crystal	symmetry	system	theory	remark	computed band-gap energy [eV]	experiment
hexagonal CeBr3 (cerium tribromide)	P63/m, No. 176	-	HISS	doubtful: the run may have ended in a false, metastable or unconverged electronic or spin state	4.68	CeBr3 (P63/m): optical gap = 3.6 eV (film, lowest absorption peak)
(110)-oriented tetragonal Al2CuCoRu2 surface	P4/mmm, No. 123	8.2 Å film	HISS	-	0.00	-
(100)-oriented monoclinic Nb4Ti surface	C2/m, No. 12	20.2 Å film	optB88-vdW	-	0.00	-
(001)-oriented orthorhombic Ag2Te3 surface	Immm, No. 71	9.9 Å film	HSE06	-	0.00	-
BaLa2Co	P-3m1	(11-20) surface, 8.1 Å film	PBEsol	-	0.00	-
(010)-oriented monoclinic CrV4Ti surface	C2/m, No. 12	4.1 Å film	HSE06	-	0.00	-
monoclinic Hf2S3Te	Pm, No. 6	2D sheet, 2 layers	rVV10	-	0.00	-
cubic BiHgBaRb	F-43m, No. 216	-	SCAN	-	0.80	-
orthorhombic MnTeMoO6	P21212, No. 18	2D sheet, 1 layer	HSE03	not the ground state	2.71	-
CrAl2	I41/amd	(001) surface, 11.5 Å film	HISS	-	0.00	-
Hg3Se2Te	Cc	(010) surface, 6.7 Å film	r2SCAN	-	0.99	-
Pd3Cu3Au2	Cmmm	-	HSE06	-	0.00	-
monoclinic In2Mg4AsPN8	Pm, No. 6	-	HSE06	-	3.06	-
rhombohedral Ga5N2PAs2	R3m, No. 160	-	WC	-	0.00	-
tetragonal Mn2TmGe2	I4/mmm, No. 139	-	MS-PBEl	-	0.00	-
Y2ZrAs3	I4/mmm	-	HSEsol	-	0.00	-
Au2Al	Fmmm	-	GAM	-	0.00	Au2Al (phase not stated): band gap = 0 eV (metallic, no gap)
(110)-oriented cubic AlGaGe surface	F-43m, No. 216	4.4 Å film	mBEEF	-	0.00	-
(001)-oriented orthorhombic In6Ti5Hf surface	Immm, No. 71	19.0 Å film	r²SCAN+SOC	-	0.00	-
monoclinic SnGa2Co3Ge	C2/c, No. 15	-	HSE06	-	0.00	-
trigonal Au2TlKTe2	P-3m1, No. 164	-	HSE06	-	0.00	-
(11-20)-oriented rhombohedral Al2IrLa surface	R3m, No. 160	6.5 Å film	HSE06	-	0.00	-
(100)-oriented tetragonal SnLaMg2Ge surface	I4mm, No. 107	8.8 Å film	HSE06	-	0.00	-
rhombohedral AcKSeTe	R3m, No. 160	-	SG4	-	1.94	-
trigonal Cu2LaSrAs2	P-3m1, No. 164	-	HSE06	-	0.00	-
Ru2Rh3Pt4	C2/m	(100) surface, 21.8 Å film	r2SCAN	-	0.00	-
(010)-oriented monoclinic Cu3Ni2Pt surface	Cm, No. 8	7.8 Å film	HSE03	-	0.00	-
(010)-oriented orthorhombic RuTa surface	Cmmm, No. 65	10.1 Å film	HSE06	-	0.00	-
(100)-oriented monoclinic AlGa3Zr3 surface	C2/m, No. 12	9.7 Å film	MS-B86bl	-	0.00	-
Al5Ni2Co3	-	film, in (101) orientation,, about 11 Å thick ({510} on the underlying cubic axes), with Cu for the outermost Al	r2SCAN	-	0.00	-
monoclinic Ag6AsPSe8	Pm, No. 6	-	GW (G₀W₀@r²SCAN)	-	1.05	-
Mg2Cd3STe4	R3m	(11-20) surface, 8.9 Å film	rSCAN	-	2.19	-